DFT results

Formula	Symmetry	Case	Method	Remark	Result	measured
AsAuP2S7	C2	-	PBE	-	m_e* 0.48 mₑ	-
ordered Zr0.5Hf0.5Si0.5Ge0.5	Pmm2	in the ZrVSiGe lattice	LDA	-	average nearest-neighbor distance 2.557 angstrom; mean bond length between the Hf site and its 6 nearest neighbours 2.625 angstrom	-
rutile-type O2Si	-	under uniaxial strain of +3% in the [100] direction, other dimensions fixed	PBEsol	without LO-TO splitting	highest Γ-point phonon frequency 888 cm-1	unstrained O2Si (P42/mnm): highest zone-centre phonon = 966.2 cm⁻¹ (Raman)
AgNi	R-3m	under biaxial strain of +2% in the (11-20) plane	r2SCAN	doubtful: it includes the strain energy of another functional's geometry	E_strain 17.20 meV atom⁻¹	-
Y2InGaO6	P-6m2	at 12 GPa	PBEsol	-	lattice parameter along the a axis 3.515 angstrom; c lattice constant 11.52 angstrom; ρ 6.174 g/cm³; average nearest-neighbor distance 2.016 angstrom; minimum first-shell coordination distance d_min of Y 2.225 angstrom; longest center-to-vertex distance in the Y coordination polyhedron 2.242 angstrom	-
1T-HfS2	P-3m1	+1% biaxial strain in the (0001) plane	PBE+D3(BJ)	-	strain component in the direction normal to (0001) -0.406 %	-
C5Si4Zr	R3m	-	PBE	-	volume per atom 11.6 Å^3/atom	-
ordered Ge1.5Si1.5N4	C2	under biaxial strain of +1.6% in the (001) plane	SevenNet-0 (machine-learned potential)	-	E_strain 7.459 meV atom⁻¹; mean in-plane stress σ_∥ (positive = tensile) 6.879 GPa	-
tetragonal perovskite KNbO3	-	ε_[110] = -2.25%, uniaxial	PET-OMAD-S (machine-learned potential)	-	volume per atom 12.7 Å^3/atom	unstrained KNbO3 (P4mm): volume = 12.98 Å³/atom (diffraction)
ordered InTe0.5Se0.5	R3m	-	PBE+D3(BJ)	-	C44 11.07 GPa; Poisson's ratio (Hill) 0.260	-
δ-MoN	P63mc	at 10 GPa	LDA	-	volume per atom 9.4 Å^3/atom	MoN (P63mc) at ambient pressure: volume = 10.01 Å³/atom (diffraction)
kesterite-type Cu2S4SnZn	-	ε_[001] = -2%, uniaxial	PBEsol	-	volume per atom 19.4 Å^3/atom	unstrained Cu2S4SnZn (I-4): volume = 20.02 Å³/atom (293 K, diffraction)
CdCu2O3	P3m1	+1.6% biaxial strain in the (0001) plane, other dimensions held	SevenNet-l3i5 (machine-learned potential)	-	E_strain 5.365 meV atom⁻¹; mean in-plane stress σ_∥ (positive = tensile) 3.917 GPa	-
GeRh	P63mc	-	PBEsol	doubtful: it includes the strain energy of another functional's geometry	ΔE_f 0.10 eV atom⁻¹	GeRh (Pnma): formation enthalpy = -110 kJ/mol (by direct synthesis calorimetry)
B3P2N	Cmc21	-	PBEsol	-	volume per atom 9.4 Å^3/atom	-
ordered Zr0.25Ti0.75Si0.75Ge0.25	Pm	-	rSCAN	-	near-Fermi-level density of states (DOS, window half-width ≈ 0.2 eV) 0.362 states/eV per atom	-